Crystal; Space group; System; Functional; Remark; Result; experiment
Fe2PtNi; P3m1; -; GGA-PBE; doubtful; unscreened plasma frequency along c 4.271 eV; -
NbTaSi2; Pmmm; -; PBE+SOC; -; "electronic density of states near the Fermi level (within about 0.2 eV) 0.469 states/eV per atom; Fermi velocity averaged over the Fermi surface 7.227 10⁵ m/s"; -
GaAlAsSb; P3m1; ε_biax = -1% in the (0001) plane; rSCAN; -; "E_strained − E_unstrained 2.490 meV/atom; mean in-plane normal stress in the tension-positive convention -1.452 GPa"; -
FeCo2Ni; C2/m; -; r2SCAN+rVV10; -; atomic volume 11 Å^3/atom; -
Sc2O3; R-3c; -; GGA-PBE; -; atomic volume 12 Å^3/atom; Sc2O3 (Ia-3): volume 11.96 Å³/atom (diffraction)
GeSi2O6; C222; -; GGA-PBEsol; -; electron effective mass m* 0.54 mₑ; -
ordered InAs0.5P0.5; P-4m2; -; GFN1-xTB (tight binding); without LO-TO splitting; highest optical phonon frequency at Γ 327 1/cm; -
FeCo2Te4; C2/m; under 5 GPa pressure; r2SCAN+rVV10; doubtful; atomic volume 19 Å^3/atom; -
Ta2Ag; I4/mcm; -; LDA; -; electronic density of states near the Fermi level (within about 0.2 eV) 0.803 states/eV per atom; -
YNbO4; P-4m2; under 6 GPa pressure; LDA; -; theoretical direct band gap 2.102 eV; YNbO4 (C2/c) at ambient pressure: optical gap 4.4 eV (luminescence excitation spectrum)
TiSi2C3; I-4m2; ε_biax = +2% in the (001) plane, all other strains zero; GGA-PBE; doubtful; static ε_r 17; -
Tl2ClBr; R-3m; -; GGA-PBEsol; -; atomic volume 33 Å^3/atom; -
rock-salt AgCl; -; ε_biax = +3% in the (110) plane; GFN1-xTB (tight binding); -; atomic volume 22 Å^3/atom; unstrained AgCl (Fm-3m): volume 21.33 Å³/atom (diffraction)
KClF4; I4/mcm; -; GGA-PBEsol; -; theoretical direct band gap 3.508 eV; -
HfSSe; R3m; -; PBE+D3(BJ); -; electron effective mass m* 0.27 mₑ; -
ordered Hf0.6Zr0.4N; R-3m; ε_biax = +1% in the (0001) plane; GGA-PBE; -; "electronic density of states near the Fermi level (within about 0.2 eV) 0.333 states/eV per atom; E_strained − E_unstrained 3.123 meV/atom; mean in-plane normal stress in the tension-positive convention 4.199 GPa"; -